orthorhombic La3ScS4 (space group #65) | PET-OMAD-S (machine-learned potential) | volume: 23 Å³ per atom
beta-gallium oxide, uniaxial strain ε = -1% along [010] | M11-L | calculated smallest direct gap: 2.772 eV; vs measured: unstrained Ga2O3 (β, C2/m): smallest direct gap 4.9 eV (ARPES)
rhombohedral RbAuH2 (space group #166) | PET-MAD-S 1.6 (machine-learned potential) (remark: doubtful: it relaxed to a cell whose proportions differ from the given one's by over 8%) | bulk modulus: 12 GPa
triclinic ordered AgTe0.25S1.75 (space group #1) | GGA-PBEsol (remark: doubtful) | static dielectric constant: 14
cubic MgYCuZn (space group #216), cell parameters taken from MgScCuZn | GGA-PBEsol | lowest optical phonon at the zone centre (negative if imaginary): 127.7 cm⁻¹
cubic ZrIrAuIn (space group #216) | r²SCAN | formation energy: -0.5 eV per atom
orthorhombic Sc2ZrPdCu2Al3 (space group #38) | r²SCAN | volume: 17 Å³ per atom
orthorhombic HfAl5 (space group #65) | HSE06 (remark: without LO-TO splitting) | highest zone-center phonon: 325 cm⁻¹
trigonal PbGe4C (space group #156) | PET-MAD-S 1.6 (machine-learned potential) | bulk modulus: 36 GPa
tetragonal ordered ZnSe0.25Te0.75 (space group #115) | r²SCAN | formation energy: -0.6 eV per atom
tetragonal AcCuOTe (space group #129), (001)-plane biaxial strain: +1% | TM | volume: 21 Å³ per atom
tetragonal Ca4Sc2Ga4O13 (space group #121) | CAM-B3LYP | calculated band gap: 8.0 eV
L21 TiFe2Al | GGA-PBEsol | calculated band gap: 0.0 eV
ZrFeIrIn (space group F-43m) | r²SCAN (remark: without LO-TO splitting) | highest zone-center phonon: 219 cm⁻¹
trigonal MgCd2Sb2 (space group #164) | r²SCAN+rVV10 | density of states within about 0.2 eV of the Fermi level: 0.145 states/eV per atom
monoclinic Ga2TeS4 (space group #12) | r²SCAN+D3(BJ) | calculated band gap: 1.6 eV
rhombohedral CoCrF6 (space group #148) | PET-OMat-S (machine-learned potential) (remark: not the ground state) | volume: 13 Å³ per atom
trigonal ordered Si0.5Ge0.5 (space group #156), at a pressure of 1.5 GPa | PET-OMAD-S (machine-learned potential) (remark: without LO-TO splitting) | highest zone-center phonon: 410 cm⁻¹; vs measured: Si0.5Ge0.5 (diamond-type random alloy, Fd-3m): highest zone-centre phonon 490 cm⁻¹ (film, 300 K, Raman scattering)
monoclinic SnSi4Ge2C (space group #6), (001)-plane biaxial strain: +1% | r²SCAN | lattice constant a: 6.273 Å | lattice constant b: 3.818 Å | lattice constant c: 6.613 Å | density: 4.072 g/cm³ | mean distance to the nearest neighbour: 2.190 Å | shortest distance from Si to its first shell of neighbours: 1.888 Å
cubic antiperovskite Ca3GeO (space group #221) | HSE06 | calculated band gap: 0.5 eV; vs measured: Ca3GeO (Imma): band gap 0.8 eV (powder, diffuse reflectance)
monoclinic K6Hg3O (space group #12) | GGA-PBEsol | lattice constant a: 13.14 Å | lattice constant b: 7.754 Å | lattice constant c: 7.171 Å | density: 3.898 g/cm³ | mean distance to the nearest neighbour: 2.656 Å | β of the conventional cell: 96.25 °
B2 AuMg (space group #221), (001)-plane biaxial strain: +0.75% | SOGGA (remark: without LO-TO splitting) | highest zone-center phonon: 214 cm⁻¹
orthorhombic MgZn2SeTe2 (space group #44) | r²SCAN (remark: without LO-TO splitting) | highest zone-center phonon: 272 cm⁻¹
monoclinic InGaBAlAs4 (space group #6) | GGA-PBEsol (remark: without LO-TO splitting) | highest zone-center phonon: 552 cm⁻¹